DFT results

calcite-type gallium borate, N_O defect, 16.7% N doping by LDA => total spin moment per cell 1 μB, maximum local spin moment 0.540 μB
antimony sulfide (space group #62) by HSE06@PBE => computed band gap E_g 1.71 eV [lab value: band gap 1.7 eV (antimonite)]
YSc3B8 (space group #191), neutral C_i defect, 24 atoms per supercell, pure elements as reference by PET-OMAD-S (machine-learned potential) => energy of formation 2.59 eV
TaVN2 (space group P-6) by LAK => DOS near E_F (about ±0.4 eV) 0.186 states/eV per atom
InGa2AlAs4 (space group R3m), Ru substituting for Ga (site 1 of 4), 1 in 12 by GGA-PBEsol (remark: doubtful: it relaxed to a cell whose proportions differ from the given one's by over 8%) => ΔE_sub 2.26 eV
MgO (space group Pm-3n), neutral Mg interstitial, 24-atom cell by HSE06@PBE (remark: doubtful) => computed width of the largest electronic gap close to E_F 2.629 eV [lab value: undoped MgO (rock-salt, Fm-3m): band gap 7.8 eV (approximate)]
GaAl5As6 (space group P3m1), neutral Ga-on-As antisite (site 1 of 6), 48-atom cell by GGA-PBE (remark: doubtful) => total spin moment per cell 0.222 μB, maximum local spin moment 0.025 μB
YSc3Al3N7 (space group #160), Si_N defect (site 6 of 7), 14.3% Si doping by GGA-PBEsol => computed energy of the lowest unoccupied state relative to the highest occupied state 0.000 eV
skippenite (Bi2Se2Te) (space group R-3m) by LDA => computed minimum direct energy gap 0.428 eV [lab value: Bi2Se2Te (alloy, R-3m): band gap 0.25 eV (ARPES at 10-80 K)]
InAl2N3 (space group #36), neutral v_N defect (next to 3 Al and 1 In), 24 atoms per supercell, pure elements as reference by PET-OMat-S+D3(BJ) (machine-learned potential) => energy of formation 3.87 eV
gamma-copper(I) chloride, (110) facet, 13.1 Å thick film by GGA-PBEsol (remark: doubtful: the cells may differ in a second way, such as a distortion that only some of them made, so their differences needn't come from the stated change) => ionization potential (IP) 5.28 eV
hexagonal chromium disilicide, (0001) facet, 4.2 Å thick film by r²SCAN => net spin moment 0.67 μB per atom
B2 NiMn (space group Pm-3m), neutral Ni-on-Mn antisite, 32-atom cell, Ni-rich by r²SCAN (remark: doubtful: it includes the strain energy of another functional's geometry) => energy of formation 0.21 eV
titanium monosilicide (space group #65), (010) facet, 10.5 Å thick film by GGA-PBE => surface formation energy 1.16 J/m2
BiSbTe3 (space group Cm), sheet, 1 layer by PBE+D3(BJ) => electron affinity χ 4.26 eV
SnGe3SSe3 (space group #6) by LDA (remark: doubtful: it includes the strain energy of another functional's geometry) => heat of formation -0.28 eV/atom
Si5GeN8 (space group #9), C_N defect (site 8 of 8), on 1 of 16 sublattice sites by AM05 => total spin moment per cell 1 μB, maximum local spin moment 0.680 μB
ZnAlInSe4 (space group #82), neutral Al_In defect, 35-atom supercell by r²SCAN => computed width of the largest electronic gap close to E_F 2.202 eV, computed energy of the lowest unoccupied state relative to the highest occupied state 2.202 eV
α-nickel(II) sulfide (space group #194), (10-10) facet, 11.9 Å thick film by GGA-PBE => DOS near E_F (about ±0.2 eV) 0.725 states/eV per atom
Au6SbAsS6 (space group R3) by GGA-PBEsol => volume per atom 20.9 A^3/atom
GeBiSb3Te7 (space group #156), Sn_Sb defect (site 3 of 3), on 1 of 9 sublattice sites by rev-vdW-DF2 => lattice parameter a 4.314 Å, c-axis lattice parameter 23.69 Å, average bond length at the dopant site (6 nearest neighbors) 3.140 Å, volume change per atom -0.283 %
rock-salt zirconium nitride (space group #225), Ti_Zr defect, on 1 of 16 sublattice sites by GGA-PBEsol => DOS near E_F (about ±0.4 eV) 0.320 states/eV per atom
Hg2ZnTe3 (space group P1), neutral Zn vacancy (site 2 of 2), 24-atom cell by r²SCAN => average nearest-neighbor outward relaxation at the defect site -0.131 Å, max. displacement of host atoms 0.226 Å
Fe4Co (space group I4/m), (110) surface, 8.9 Å film by GGA-PBEsol => DOS near E_F (about ±0.2 eV) 0.818 states/eV per atom, spin polarisation near the Fermi level -43.96 %, maximum local spin moment 2.934 μB
Ga4As3P (space group P-43m), Si substituting for P, 1 in 4 by LDA (remark: doubtful) => ΔE_sub 1.37 eV
Ti2NbAl3 (space group #164) by LDA => DOS near E_F (about ±0.2 eV) 0.654 states/eV per atom
Sn2SiGeS4Se4 (space group #5) by LDA (remark: doubtful: it includes the strain energy of another functional's geometry) => energy of mixing ΔE_mix (reference states: SnGeS2Se2 and SnSiS2Se2, both in space group C2) 0.796 meV per atom
Bi2Sb2Te5Se, sheet by r²SCAN (remark: doubtful) => electron affinity χ 4.25 eV
Ag6InSn (space group #123), neutral v_In defect, 32 atoms per supercell, pure elements as reference by GGA-PBEsol => energy of formation 1.10 eV
delta-WN (space group P-6m2), (11-20) surface, 10.0 Å film by optB86b-vdW => electron work function 4.69 eV [lab value: WN (phase not stated): work function 5 eV (capacitor top electrode material)]
Hf6S10TeSe, ultrathin sheet by PET-MAD-S 1.6 (machine-learned potential) => heat of formation -1.72 eV/atom
fcc silver, (111) facet, 7.0 Å thick film by GGA-PBEsol => surface formation energy 0.96 J/m2 [lab value: Ag (Fm-3m): mean surface energy 1.13 J/m² (solid-vapor interface)]